Relaxed structures from a DFT study of interstitial P in Sb2S3 (Pnma)

They can include metastable forms and reference structures, such as a clean host or a free molecule. Learned potentials proposed many of the starting structures, and made any amorphous part.

A periodic cell (1 P, 36 S and 24 Sb atoms, charge +4, net moment 1 μB), relaxed in DD-RSH-CAM:
61
Lattice="0 0 -11.2231 0 -11.4668 0 -11.522 0 0" pbc="T T T"
Sb -5.795 -6.938 -10.643
Sb -9.615 -6.923 -10.404
Sb -1.962 -6.936 -10.413
S -1.794 -1.468 -10.171
S -9.757 -1.438 -10.167
S -5.755 -1.453 -10.114
Sb -0.016 -10.919 -9.789
S -5.783 -9.26 -9.639
S -9.582 -9.225 -9.406
S -1.98 -9.225 -9.394
S -7.695 -6.357 -8.804
S -3.867 -6.356 -8.801
Sb -11.514 -2.707 -8.818
Sb -3.873 -2.475 -8.764
S -0.017 -6.244 -8.704
Sb -7.633 -2.465 -8.747
S -11.521 -0.623 -7.358
S -3.778 -0.458 -7.339
S -7.723 -0.443 -7.335
Sb -3.889 -8.28 -7.151
Sb -11.518 -8.229 -7.156
Sb -7.63 -8.285 -7.143
S -5.76 -3.3 -6.793
S -9.59 -3.402 -6.593
S -1.895 -3.41 -6.582
S -5.762 -7.101 -5.963
S -9.538 -7.151 -5.943
S -1.971 -7.161 -5.938
Sb -5.744 -1.103 -5.674
Sb -9.511 -1.204 -5.503
Sb -1.98 -1.203 -5.512
Sb -11.493 -4.505 -4.89
Sb -7.651 -4.538 -4.782
Sb -3.809 -4.545 -4.785
S -0.04 -9.866 -4.742
S -7.7 -9.997 -4.556
S -3.89 -10.001 -4.557
S -7.634 -2.238 -3.91
S -3.866 -2.242 -3.923
S -11.503 -2.316 -3.826
Sb -9.62 -8.751 -3.561
Sb -1.97 -8.752 -3.553
Sb -5.787 -8.899 -3.259
S -1.938 -5.199 -3.151
S -9.531 -5.195 -3.146
S -5.736 -5.134 -3.088
S -9.842 -10.881 -1.967
S -1.721 -10.89 -1.96
S -5.782 -10.94 -1.781
Sb -9.566 -3.24 -1.567
Sb -1.88 -3.234 -1.574
Sb -5.726 -3.204 -1.431
S -0.021 -8.111 -1.171
P -0.021 -10.141 -1.064
S -7.735 -8.055 -1.018
S -3.823 -8.057 -1.025
S -11.485 -4.361 -0.374
S -7.652 -4.313 -0.26
S -3.785 -4.306 -0.269
Sb -7.622 -10.278 -0.011
Sb -3.941 -10.283 -0.026

A periodic cell (1 P, 36 S and 24 Sb atoms, charge +3), relaxed in DD-RSH-CAM:
61
Lattice="0 0 -11.2231 0 -11.4668 0 -11.522 0 0" pbc="T T T"
Sb -5.78 -6.906 -10.667
Sb -9.585 -6.855 -10.484
Sb -1.969 -6.869 -10.494
S -9.724 -1.474 -10.112
S -1.825 -1.492 -10.108
S -5.767 -1.425 -10.095
Sb -0.005 -10.813 -9.73
S -5.779 -9.233 -9.677
S -9.527 -9.145 -9.499
S -2.017 -9.146 -9.491
S -7.676 -6.326 -8.833
S -3.876 -6.324 -8.832
S -0.008 -6.246 -8.775
Sb -0.001 -2.705 -8.784
Sb -7.653 -2.473 -8.773
Sb -3.881 -2.492 -8.782
S -7.729 -0.495 -7.289
S -3.787 -0.51 -7.296
Sb -7.634 -8.27 -7.198
Sb -3.877 -8.265 -7.207
Sb -11.511 -8.214 -7.201
S -11.511 -0.729 -7.201
S -5.759 -3.37 -6.687
S -9.566 -3.468 -6.515
S -1.922 -3.468 -6.52
S -9.546 -7.14 -5.998
S -5.758 -7.102 -6.004
S -1.952 -7.146 -5.998
Sb -5.748 -1.166 -5.62
Sb -9.546 -1.244 -5.474
Sb -1.954 -1.243 -5.487
S -0.041 -9.848 -4.775
Sb -11.498 -4.55 -4.848
Sb -7.645 -4.57 -4.775
Sb -3.829 -4.576 -4.759
S -7.707 -9.994 -4.58
S -3.879 -9.991 -4.592
S -11.512 -2.352 -3.793
S -7.62 -2.308 -3.839
S -3.882 -2.305 -3.847
Sb -9.618 -8.752 -3.567
Sb -1.97 -8.746 -3.57
Sb -5.785 -8.892 -3.304
S -9.544 -5.216 -3.106
S -1.936 -5.216 -3.099
S -5.737 -5.211 -3.029
S -9.856 -10.834 -1.975
S -1.716 -10.838 -1.964
S -5.772 -10.921 -1.816
Sb -9.568 -3.243 -1.559
Sb -1.889 -3.237 -1.552
Sb -5.731 -3.235 -1.482
S -0.019 -8.043 -1.211
S -7.718 -8.031 -1.077
S -3.831 -8.033 -1.074
P -0.022 -10.081 -1.023
S -11.489 -4.343 -0.341
S -7.663 -4.298 -0.245
S -3.794 -4.29 -0.242
Sb -3.921 -10.257 -0.062
Sb -7.627 -10.247 -0.048

A periodic cell (1 P, 36 S and 24 Sb atoms, charge +2, net moment 1 μB), relaxed in DD-RSH-CAM:
61
Lattice="0 0 -11.2231 0 -11.4668 0 -11.522 0 0" pbc="T T T"
Sb -5.761 -6.908 -10.688
Sb -1.955 -6.853 -10.473
Sb -9.571 -6.838 -10.509
S -9.7 -1.452 -10.073
S -1.851 -1.469 -10.071
S -5.761 -1.431 -10.091
Sb -11.517 -10.71 -9.67
S -5.776 -9.231 -9.709
S -9.461 -9.138 -9.555
S -2.08 -9.133 -9.496
S -11.505 -6.298 -8.789
S -7.663 -6.327 -8.844
S -3.88 -6.305 -8.825
Sb -11.521 -2.7 -8.825
Sb -7.649 -2.508 -8.796
Sb -3.868 -2.513 -8.813
S -3.802 -0.551 -7.285
S -7.708 -0.536 -7.288
Sb -11.502 -8.269 -7.153
Sb -7.611 -8.271 -7.199
Sb -3.915 -8.244 -7.176
S -11.518 -0.754 -7.199
S -5.76 -3.426 -6.616
S -9.569 -3.488 -6.51
S -1.93 -3.497 -6.5
S -9.53 -7.176 -6.019
S -5.792 -7.089 -5.978
S -2.03 -7.15 -5.973
Sb -5.75 -1.201 -5.599
Sb -9.549 -1.255 -5.499
Sb -1.962 -1.263 -5.486
S -0.018 -9.861 -4.787
Sb -11.507 -4.57 -4.828
Sb -7.647 -4.579 -4.767
Sb -3.838 -4.598 -4.781
S -7.707 -10.016 -4.588
S -3.858 -10.006 -4.608
S -11.511 -2.36 -3.792
S -7.63 -2.323 -3.815
S -3.87 -2.329 -3.819
Sb -9.617 -8.752 -3.602
Sb -1.997 -8.719 -3.624
Sb -5.8 -8.909 -3.322
S -9.56 -5.211 -3.074
S -1.927 -5.21 -3.079
S -5.743 -5.224 -3.015
S -9.88 -10.8 -1.942
S -1.702 -10.801 -1.942
S -5.758 -10.927 -1.845
Sb -9.571 -3.226 -1.555
Sb -1.892 -3.215 -1.57
Sb -5.73 -3.229 -1.506
S -0.016 -7.978 -1.227
S -7.684 -8.026 -1.118
S -3.829 -8.017 -1.106
P -0.032 -10.012 -0.985
S -11.495 -4.303 -0.314
S -3.792 -4.271 -0.253
S -7.666 -4.28 -0.244
Sb -7.631 -10.236 -0.067
Sb -3.904 -10.241 -0.097

A periodic cell (1 P, 36 S and 24 Sb atoms, charge +1), relaxed in DD-RSH-CAM:
61
Lattice="0 0 -11.2231 0 -11.4668 0 -11.522 0 0" pbc="T T T"
Sb -9.536 -6.879 -10.485
Sb -5.724 -6.899 -10.511
Sb -1.846 -6.862 -10.519
S -9.731 -1.455 -10.103
S -6.151 -1.54 -10.101
S -1.521 -1.259 -10.141
S -1.886 -9.117 -9.566
S -9.574 -9.115 -9.49
S -5.711 -9.134 -9.52
P -3.426 -1.027 -9.367
Sb -4.583 -3.304 -9.284
Sb -7.952 -2.671 -8.923
S -3.767 -6.289 -8.761
S -11.492 -6.214 -8.756
Sb -11.5 -2.631 -8.773
S -7.636 -6.235 -8.745
S -3.582 -0.299 -7.427
S -7.813 -0.661 -7.305
S -11.504 -0.604 -7.264
Sb -11.477 -8.197 -7.226
Sb -7.633 -8.222 -7.235
Sb -3.788 -8.246 -7.171
S -1.965 -3.449 -6.553
S -5.765 -3.447 -6.547
S -9.661 -3.454 -6.418
S -9.55 -7.153 -5.953
S -5.716 -7.151 -5.948
S -1.871 -7.141 -5.931
Sb -5.941 -1.236 -5.553
Sb -1.927 -1.207 -5.584
Sb -9.659 -1.133 -5.574
Sb -7.688 -4.594 -4.814
Sb -0.006 -4.57 -4.822
Sb -3.837 -4.543 -4.828
S -11.508 -9.99 -4.597
S -7.677 -10.027 -4.62
S -3.835 -9.992 -4.575
S -7.614 -2.275 -3.872
S -3.89 -2.315 -3.794
S -0.059 -2.33 -3.783
Sb -9.583 -8.947 -3.34
Sb -5.764 -8.945 -3.338
Sb -1.905 -8.908 -3.333
S -5.783 -5.193 -3.061
S -9.574 -5.139 -3.089
S -1.963 -5.162 -3.03
S -9.555 -10.913 -1.794
S -5.773 -10.923 -1.787
S -1.882 -10.881 -1.799
Sb -5.841 -3.149 -1.676
Sb -1.824 -3.072 -1.742
Sb -9.611 -3.176 -1.503
S -11.474 -7.931 -1.068
S -3.833 -7.863 -1.118
S -7.652 -7.988 -1.008
S -7.724 -4.293 -0.3
S -3.864 -4.152 -0.339
S -0.007 -4.207 -0.32
Sb -11.509 -10.168 -0.069
Sb -7.687 -10.245 -0.065
Sb -3.839 -10.114 -0.113

A periodic cell (1 P, 36 S and 24 Sb atoms, net moment 1 μB), relaxed in DD-RSH-CAM:
61
Lattice="0 0 -11.2231 0 -11.4668 0 -11.522 0 0" pbc="T T T"
Sb -3.858 -10.517 -11.201
Sb -7.704 -10.217 -11.14
Sb -0.002 -10.205 -11.128
Sb -9.578 -6.882 -10.338
Sb -1.844 -6.823 -10.254
Sb -5.798 -6.828 -10.225
S -5.805 -1.505 -10.164
S -1.942 -1.502 -10.159
S -9.631 -1.472 -10.138
S -9.596 -9.162 -9.415
S -5.758 -9.082 -9.252
S -1.874 -9.084 -9.272
Sb -7.726 -2.573 -8.892
Sb -3.872 -2.561 -8.907
Sb -0.015 -2.565 -8.885
S -11.386 -6.243 -8.503
S -7.776 -6.249 -8.506
S -3.815 -6.185 -8.525
S -7.67 -0.575 -7.393
S -3.865 -0.573 -7.387
S -0.05 -0.562 -7.391
Sb -3.818 -8.291 -7.196
Sb -11.471 -8.299 -7.1
Sb -7.672 -8.312 -7.095
S -9.603 -3.435 -6.651
S -5.755 -3.458 -6.6
S -1.947 -3.453 -6.607
S -5.755 -7.262 -5.834
S -1.861 -7.274 -5.809
S -9.564 -7.271 -5.727
Sb -5.801 -1.203 -5.654
Sb -1.941 -1.2 -5.659
Sb -9.627 -1.196 -5.636
Sb -11.507 -4.54 -4.856
Sb -7.716 -4.548 -4.869
Sb -3.849 -4.525 -4.867
S -3.866 -10.092 -4.566
S -11.43 -10.231 -4.525
S -7.804 -10.24 -4.544
S -11.511 -2.275 -3.919
S -7.72 -2.282 -3.918
S -3.851 -2.297 -3.875
Sb -5.818 -8.978 -3.408
Sb -1.899 -8.984 -3.424
Sb -9.606 -9.021 -3.35
S -5.829 -5.132 -3.151
S -9.606 -5.173 -3.115
S -1.853 -5.122 -3.14
S -3.837 -7.456 -2.289
S -5.716 -10.875 -1.672
S -1.979 -10.864 -1.669
S -9.592 -10.9 -1.588
Sb -9.594 -3.205 -1.571
Sb -5.766 -3.19 -1.575
Sb -1.893 -3.18 -1.564
S -0.058 -7.954 -0.857
S -7.595 -7.951 -0.833
P -3.822 -8.02 -0.374
S -3.827 -4.291 -0.355
S -11.501 -4.292 -0.314
S -7.679 -4.297 -0.323

A periodic cell (1 P, 36 S and 24 Sb atoms, charge -1), relaxed in DD-RSH-CAM:
61
Lattice="0 0 -11.2231 0 -11.4668 0 -11.522 0 0" pbc="T T T"
Sb -3.843 -10.478 -11.165
Sb -11.519 -10.208 -11.135
Sb -7.689 -10.206 -11.13
Sb -5.754 -6.844 -10.317
Sb -1.851 -6.85 -10.329
Sb -9.568 -6.858 -10.243
S -5.803 -1.526 -10.158
S -1.947 -1.521 -10.155
S -9.633 -1.494 -10.124
S -9.588 -9.162 -9.382
S -1.856 -9.072 -9.253
S -5.783 -9.062 -9.244
Sb -7.727 -2.603 -8.884
Sb -3.873 -2.58 -8.901
Sb -0.02 -2.587 -8.876
S -3.814 -6.185 -8.556
S -11.383 -6.226 -8.474
S -7.777 -6.224 -8.469
S -7.663 -0.592 -7.405
S -3.865 -0.582 -7.394
S -0.06 -0.571 -7.402
Sb -3.813 -8.259 -7.205
Sb -11.481 -8.276 -7.085
Sb -7.669 -8.281 -7.101
S -9.603 -3.442 -6.661
S -5.755 -3.464 -6.599
S -1.952 -3.455 -6.601
S -5.742 -7.252 -5.814
S -1.89 -7.245 -5.804
S -9.575 -7.283 -5.681
Sb -5.809 -1.202 -5.658
Sb -1.94 -1.194 -5.663
Sb -9.626 -1.18 -5.636
Sb -11.503 -4.542 -4.861
Sb -7.727 -4.549 -4.879
Sb -3.853 -4.53 -4.852
S -11.416 -10.283 -4.571
S -7.816 -10.306 -4.579
S -3.866 -10.094 -4.554
S -11.514 -2.275 -3.926
S -7.72 -2.278 -3.93
S -3.85 -2.296 -3.87
Sb -9.607 -9.078 -3.412
Sb -5.82 -8.966 -3.396
Sb -1.9 -8.966 -3.406
S -9.609 -5.156 -3.116
S -5.845 -5.115 -3.15
S -1.849 -5.117 -3.133
S -3.865 -7.47 -2.348
S -9.594 -10.918 -1.567
S -5.691 -10.866 -1.644
S -1.982 -10.869 -1.645
Sb -9.595 -3.182 -1.572
Sb -5.769 -3.172 -1.576
Sb -1.888 -3.17 -1.571
S -7.607 -7.955 -0.83
S -0.038 -7.956 -0.842
P -3.816 -8.003 -0.39
S -3.832 -4.29 -0.368
S -11.497 -4.285 -0.327
S -7.686 -4.283 -0.335

A periodic cell (1 P, 36 S and 24 Sb atoms, charge -2, net moment 1 μB), relaxed in DD-RSH-CAM with forces of up to 0.11 eV/Å left:
61
Lattice="0 0 -11.2231 0 -11.4668 0 -11.522 0 0" pbc="T T T"
Sb -9.688 -7.026 -10.565
Sb -1.956 -7.025 -10.626
Sb -5.902 -6.872 -10.586
S -6.138 -1.229 -10.466
S -1.798 -1.412 -10.275
S -9.692 -1.435 -10.179
S -1.882 -9.313 -9.681
S -5.784 -9.175 -9.657
S -9.632 -9.222 -9.512
Sb -4.203 -2.973 -9.261
Sb -7.688 -2.493 -9.098
P -3.858 -6.676 -8.956
Sb -0.073 -2.509 -8.974
S -0.053 -6.37 -8.836
S -7.698 -6.303 -8.824
S -3.137 -4.964 -8.105
S -7.71 -0.571 -7.377
Sb -11.468 -8.318 -7.264
Sb -7.651 -8.289 -7.259
S -3.881 -0.625 -7.252
S -0.02 -0.549 -7.335
Sb -3.809 -8.502 -7.119
S -9.597 -3.486 -6.488
S -5.817 -3.427 -6.462
S -1.809 -3.29 -6.347
S -9.567 -7.175 -6.062
S -1.916 -7.281 -5.998
S -5.684 -7.2 -6.048
Sb -9.639 -1.19 -5.693
Sb -5.753 -1.116 -5.634
Sb -2.06 -1.016 -5.537
Sb -3.785 -4.437 -4.867
Sb -7.649 -4.538 -4.808
S -7.666 -9.948 -4.655
Sb -0.014 -4.522 -4.724
S -0.035 -9.997 -4.61
S -3.885 -9.989 -4.496
S -3.858 -2.198 -3.83
S -7.718 -2.357 -3.718
S -11.469 -2.312 -3.691
Sb -9.628 -9.001 -3.26
Sb -5.838 -8.869 -3.326
Sb -1.913 -8.919 -3.311
S -5.69 -5.175 -3.082
S -9.6 -5.241 -3.032
S -1.959 -5.147 -3.02
S -9.573 -11.083 -1.927
S -5.807 -10.904 -1.865
S -1.924 -10.97 -1.846
Sb -9.623 -3.191 -1.645
Sb -5.87 -3.148 -1.641
Sb -1.843 -3.119 -1.495
S -7.774 -8.069 -1.16
S -11.442 -8.184 -1.144
S -3.845 -8.093 -1.108
S -7.658 -4.27 -0.307
S -0.002 -4.283 -0.292
S -3.882 -4.241 -0.239
Sb -7.662 -10.351 -0.142
Sb -0.038 -10.444 -0.11
Sb -3.866 -10.316 -0.082

A periodic cell (1 P, 36 S and 24 Sb atoms, charge -3), relaxed in DD-RSH-CAM:
61
Lattice="0 0 -11.2231 0 -11.4668 0 -11.522 0 0" pbc="T T T"
Sb -7.485 -10.272 -11.2
Sb -3.906 -10.328 -11.031
Sb -2.13 -7.129 -10.678
Sb -9.742 -7.017 -10.459
S -6.165 -1.372 -10.537
S -1.804 -1.53 -10.309
Sb -5.93 -5.956 -10.199
S -9.758 -1.45 -10.244
S -5.712 -9.282 -9.598
S -1.884 -9.339 -9.577
S -9.46 -9.17 -9.402
Sb -4.419 -3.468 -9.342
Sb -7.789 -2.425 -9.11
Sb -0.074 -2.577 -8.993
P -3.929 -6.798 -8.882
S -11.506 -6.369 -8.795
S -7.755 -6.042 -8.516
S -3.043 -5.114 -8.085
S -7.763 -0.5 -7.481
S -0.059 -0.562 -7.414
Sb -11.403 -8.344 -7.25
S -3.889 -0.599 -7.343
Sb -7.577 -8.195 -7.217
Sb -3.789 -8.616 -7.006
S -5.872 -3.416 -6.582
S -9.578 -3.427 -6.522
S -1.86 -3.239 -6.424
S -1.88 -7.324 -6.025
S -9.523 -7.199 -5.985
S -5.584 -7.206 -5.948
Sb -5.78 -1.087 -5.817
Sb -9.797 -1.132 -5.72
Sb -2.161 -0.977 -5.551
Sb -7.712 -4.537 -4.914
Sb -3.772 -4.433 -4.89
Sb -0.095 -4.507 -4.831
S -11.5 -10.016 -4.684
S -7.615 -9.94 -4.577
S -3.818 -10.039 -4.43
S -3.909 -2.156 -3.918
S -11.486 -2.266 -3.85
S -7.697 -2.374 -3.718
Sb -1.845 -9.019 -3.313
Sb -9.542 -8.997 -3.2
S -5.71 -5.174 -3.173
Sb -5.856 -8.871 -3.14
S -9.665 -5.207 -3.15
S -1.96 -5.077 -3.118
S -9.604 -11.097 -1.916
S -1.776 -11.032 -1.845
S -5.738 -10.934 -1.769
Sb -5.995 -3.104 -1.834
Sb -9.713 -3.169 -1.74
Sb -1.838 -3.034 -1.341
S -7.698 -8.123 -1.242
S -3.771 -8.209 -1.067
S -11.378 -8.134 -1.029
S -7.775 -4.236 -0.477
S -3.716 -4.375 -0.381
S -11.51 -4.341 -0.342
Sb -11.466 -10.486 -0.223

A periodic cell (36 S and 24 Sb atoms), relaxed in HSE06 with forces of up to 0.12 eV/Å left:
60
Lattice="0 0 -11.2231 0 -11.4668 0 -11.522 0 0" pbc="T T T"
Sb -9.625 -6.918 -10.494
Sb -5.784 -6.89 -10.457
Sb -1.93 -6.914 -10.491
S -9.643 -1.432 -10.159
S -5.818 -1.441 -10.171
S -1.956 -1.429 -10.123
S -9.615 -9.146 -9.491
S -5.77 -9.137 -9.491
S -1.928 -9.143 -9.494
Sb -7.731 -2.502 -8.908
Sb -3.881 -2.518 -8.89
Sb -0.038 -2.51 -8.883
S -7.686 -6.251 -8.745
S -3.848 -6.253 -8.747
S -0.007 -6.251 -8.75
S -7.725 -0.543 -7.363
S -3.91 -0.54 -7.36
S -0.025 -0.541 -7.348
Sb -11.51 -8.222 -7.215
Sb -7.666 -8.226 -7.206
Sb -3.824 -8.224 -7.211
S -9.622 -3.426 -6.587
S -5.802 -3.429 -6.588
S -1.96 -3.411 -6.62
S -9.595 -7.167 -5.942
S -5.748 -7.166 -5.948
S -1.906 -7.171 -5.946
Sb -9.697 -1.178 -5.616
Sb -5.847 -1.17 -5.648
Sb -2.01 -1.195 -5.607
Sb -7.708 -4.528 -4.878
Sb -3.872 -4.542 -4.853
Sb -0.023 -4.548 -4.858
S -7.706 -10.011 -4.547
S -3.871 -10.015 -4.546
S -0.022 -10.024 -4.547
S -7.715 -2.306 -3.873
S -3.859 -2.296 -3.889
S -0.041 -2.289 -3.905
Sb -9.63 -8.952 -3.299
Sb -1.947 -8.964 -3.292
Sb -5.786 -8.945 -3.286
S -9.643 -5.179 -3.134
S -5.764 -5.174 -3.126
S -1.932 -5.178 -3.121
S -9.607 -10.92 -1.746
S -5.771 -10.914 -1.743
S -1.927 -10.929 -1.746
Sb -9.615 -3.212 -1.596
Sb -5.772 -3.2 -1.594
Sb -1.931 -3.214 -1.582
S -7.687 -8.02 -0.999
S -3.839 -8.032 -1.001
S -0.003 -8.033 -0.992
S -7.69 -4.277 -0.35
S -3.84 -4.269 -0.323
S -0.005 -4.276 -0.322
Sb -11.498 -10.275 -0.01
Sb -7.661 -10.257 -0.015
Sb -3.824 -10.261 -0.017

A periodic cell (1 P, 36 S and 24 Sb atoms, charge +5), relaxed in HSE06 with forces of up to 0.11 eV/Å left:
61
Lattice="0 0 -11.2231 0 -11.4668 0 -11.522 0 0" pbc="T T T"
Sb -7.723 -10.302 -11.129
Sb -5.822 -6.856 -10.571
Sb -9.542 -7.016 -10.522
Sb -1.915 -6.902 -10.279
S -1.902 -1.5 -10.258
S -9.645 -1.523 -10.196
S -5.746 -1.391 -10.182
Sb -11.494 -10.889 -10.013
S -5.713 -9.25 -9.671
S -9.582 -9.204 -9.322
S -1.866 -9.164 -9.194
S -7.647 -6.331 -8.863
Sb -3.842 -2.436 -8.859
S -3.855 -6.326 -8.781
Sb -0.02 -2.586 -8.82
Sb -7.664 -2.459 -8.791
S -0.042 -6.207 -8.656
S -0.01 -0.326 -7.686
S -7.682 -0.415 -7.401
S -3.804 -0.419 -7.385
Sb -0.219 -8.223 -7.297
Sb -7.525 -8.274 -7.161
Sb -3.913 -8.251 -7.054
S -9.619 -3.296 -6.695
S -5.743 -3.266 -6.691
S -1.855 -3.283 -6.635
S -9.397 -7.031 -6.09
S -5.758 -6.983 -5.963
S -2.018 -7.167 -5.913
Sb -5.742 -1 -5.777
Sb -9.469 -1.166 -5.519
Sb -2.025 -1.151 -5.489
Sb -0.013 -4.457 -4.896
Sb -7.637 -4.384 -4.893
Sb -3.824 -4.431 -4.87
S -7.647 -9.903 -4.656
S -3.979 -9.869 -4.473
S -11.183 -9.673 -4.298
S -3.795 -2.128 -3.951
Sb -9.248 -8.159 -3.869
S -11.505 -2.258 -3.859
S -7.71 -2.11 -3.936
Sb -5.856 -8.847 -3.288
S -1.942 -5.156 -3.197
S -9.553 -5.105 -3.22
S -5.74 -4.992 -3.202
Sb -2.256 -8.594 -3.129
S -1.601 -10.895 -2.153
P -11.243 -10.041 -2.212
S -5.921 -10.906 -1.775
S -9.728 -11.223 -1.725
Sb -1.876 -3.224 -1.558
Sb -9.591 -3.231 -1.541
Sb -5.726 -3.153 -1.436
S -11.367 -8.218 -1.324
S -3.758 -8.151 -1.088
S -7.767 -8.053 -0.896
S -11.493 -4.365 -0.36
S -7.605 -4.338 -0.309
S -3.81 -4.308 -0.316
Sb -4.129 -10.378 -0.062

A periodic cell (1 P, 36 S and 24 Sb atoms, charge +5), relaxed in r2SCAN+rVV10 with forces of up to 0.10 eV/Å left:
61
Lattice="0 0 -11.2231 0 -11.4668 0 -11.522 0 0" pbc="T T T"
Sb -7.598 -10.344 -11.084
Sb -0.118 -10.329 -11.133
Sb -9.585 -6.988 -10.494
Sb -5.752 -7.005 -10.483
Sb -1.96 -7.048 -10.495
S -1.973 -1.56 -10.292
S -5.657 -1.582 -10.113
S -9.966 -1.806 -9.926
S -1.893 -9.357 -9.546
S -5.816 -9.332 -9.542
Sb -0.367 -3.335 -9.462
S -9.624 -9.208 -9.447
Sb -3.769 -2.652 -8.926
S -3.855 -6.41 -8.783
S -7.648 -6.285 -8.785
S -0.04 -6.318 -8.794
Sb -7.389 -2.905 -8.79
P -9.88 -1.421 -7.829
S -8.004 -0.561 -7.788
S -3.713 -0.572 -7.41
S -11.396 -0.242 -7.35
Sb -11.483 -8.253 -7.136
Sb -7.689 -8.256 -7.147
Sb -3.838 -8.313 -7.035
S -9.751 -3.247 -6.939
S -5.85 -3.348 -6.717
S -1.831 -3.431 -6.525
S -5.743 -7.156 -5.902
S -9.577 -7.093 -5.933
S -1.935 -7.139 -5.897
Sb -5.524 -1.085 -5.688
Sb -1.889 -1.161 -5.538
Sb -3.773 -4.629 -4.963
Sb -0.043 -4.469 -4.891
S -7.74 -9.971 -4.666
Sb -7.666 -4.589 -4.66
S -3.887 -10.078 -4.589
S -0.002 -9.931 -4.605
Sb -9.649 -0.574 -4.429
S -3.897 -2.203 -4.064
S -0.022 -2.273 -3.692
S -7.723 -2.299 -3.6
Sb -5.787 -9.021 -3.251
Sb -1.971 -8.988 -3.174
Sb -9.615 -8.848 -3.209
S -1.949 -5.16 -3.229
S -5.729 -5.164 -3.145
S -9.563 -5.265 -3.012
S -9.618 -11.16 -2.083
S -5.823 -11.085 -1.792
S -1.921 -11.081 -1.799
Sb -9.379 -3.216 -1.675
Sb -2.055 -3.16 -1.553
Sb -5.66 -3.176 -1.439
S -11.516 -8.16 -1.087
S -3.855 -8.182 -1.096
S -7.744 -8.187 -1.032
S -0.162 -4.442 -0.491
S -3.819 -4.483 -0.339
S -7.545 -4.318 -0.312
Sb -3.882 -10.474 -0.161

A periodic cell (1 P, 36 S and 24 Sb atoms, charge +5), relaxed in DD-RSH-CAM with forces of up to 0.11 eV/Å left:
61
Lattice="0 0 -11.2231 0 -11.4668 0 -11.522 0 0" pbc="T T T"
Sb -7.714 -10.302 -11.132
Sb -5.821 -6.856 -10.575
Sb -9.545 -7.013 -10.516
Sb -1.917 -6.91 -10.288
S -1.9 -1.5 -10.262
S -9.647 -1.526 -10.2
S -5.746 -1.39 -10.186
Sb -11.498 -10.892 -10.015
S -5.714 -9.251 -9.666
S -9.58 -9.207 -9.318
S -1.87 -9.171 -9.191
S -7.649 -6.328 -8.861
Sb -3.843 -2.437 -8.858
S -3.853 -6.325 -8.782
Sb -0.019 -2.595 -8.82
Sb -7.666 -2.46 -8.79
S -0.039 -6.207 -8.658
S -0.01 -0.333 -7.682
S -7.681 -0.412 -7.401
S -3.805 -0.418 -7.385
Sb -0.205 -8.222 -7.294
Sb -7.526 -8.278 -7.159
Sb -3.909 -8.254 -7.051
S -9.618 -3.297 -6.697
S -5.741 -3.266 -6.69
S -1.856 -3.287 -6.635
S -9.403 -7.028 -6.089
S -5.758 -6.979 -5.963
S -2.011 -7.164 -5.908
Sb -5.743 -0.999 -5.765
Sb -9.471 -1.159 -5.524
Sb -2.022 -1.145 -5.494
Sb -0.011 -4.458 -4.895
Sb -7.635 -4.384 -4.894
Sb -3.825 -4.432 -4.872
S -7.653 -9.9 -4.654
S -3.978 -9.868 -4.481
S -11.194 -9.68 -4.297
S -3.797 -2.125 -3.952
Sb -9.257 -8.156 -3.86
S -11.505 -2.255 -3.859
S -7.708 -2.106 -3.935
Sb -5.855 -8.842 -3.287
S -1.942 -5.157 -3.197
S -9.551 -5.106 -3.219
S -5.74 -4.994 -3.199
Sb -2.247 -8.584 -3.144
S -1.61 -10.897 -2.155
P -11.252 -10.049 -2.212
S -5.915 -10.908 -1.78
S -9.74 -11.23 -1.723
Sb -1.874 -3.221 -1.557
Sb -9.589 -3.229 -1.537
Sb -5.725 -3.149 -1.434
S -11.369 -8.222 -1.331
S -3.759 -8.142 -1.09
S -7.765 -8.05 -0.9
S -11.491 -4.369 -0.357
S -7.604 -4.339 -0.303
S -3.808 -4.308 -0.312
Sb -4.121 -10.372 -0.062

A periodic cell (1 P, 36 S and 24 Sb atoms, charge +5), relaxed in r2SCAN+rVV10:
61
Lattice="0 0 -11.2231 0 -11.4668 0 -11.522 0 0" pbc="T T T"
Sb -7.675 -10.283 -11.154
Sb -5.801 -6.834 -10.581
Sb -9.547 -6.978 -10.491
Sb -1.929 -6.904 -10.329
S -1.89 -1.496 -10.28
S -9.641 -1.537 -10.211
S -5.748 -1.394 -10.192
Sb -11.497 -10.906 -10.03
S -5.72 -9.246 -9.649
S -9.573 -9.202 -9.317
S -1.875 -9.172 -9.221
Sb -3.843 -2.464 -8.867
S -7.658 -6.31 -8.832
S -3.836 -6.293 -8.772
Sb -0.013 -2.641 -8.824
Sb -7.658 -2.49 -8.793
S -0.016 -6.189 -8.653
S -0.013 -0.352 -7.673
S -7.69 -0.403 -7.418
S -3.801 -0.408 -7.409
Sb -0.145 -8.222 -7.298
Sb -7.538 -8.296 -7.148
Sb -3.9 -8.277 -7.061
S -9.619 -3.309 -6.705
S -5.737 -3.285 -6.697
S -1.859 -3.307 -6.645
S -9.438 -7.034 -6.066
S -5.755 -6.982 -5.96
S -1.991 -7.164 -5.893
Sb -5.744 -1.004 -5.742
Sb -9.491 -1.135 -5.548
Sb -2.016 -1.123 -5.529
Sb 0 -4.468 -4.88
Sb -7.623 -4.41 -4.877
Sb -3.829 -4.448 -4.869
S -7.693 -9.891 -4.613
S -3.977 -9.877 -4.534
S -11.3 -9.715 -4.312
S -7.704 -2.098 -3.939
S -3.8 -2.119 -3.945
Sb -9.336 -8.162 -3.808
S -11.5 -2.249 -3.844
Sb -5.848 -8.811 -3.29
Sb -2.215 -8.557 -3.247
S -1.938 -5.171 -3.169
S -9.538 -5.131 -3.181
S -5.735 -5.023 -3.165
P -11.321 -10.102 -2.198
S -1.683 -10.934 -2.119
S -9.761 -11.239 -1.773
S -5.851 -10.9 -1.79
Sb -9.583 -3.2 -1.521
Sb -1.86 -3.19 -1.548
Sb -5.719 -3.12 -1.419
S -11.405 -8.255 -1.333
S -3.752 -8.083 -1.077
S -7.748 -8.022 -0.938
S -11.482 -4.369 -0.343
S -7.6 -4.324 -0.283
S -3.8 -4.299 -0.301
Sb -4.04 -10.332 -0.052
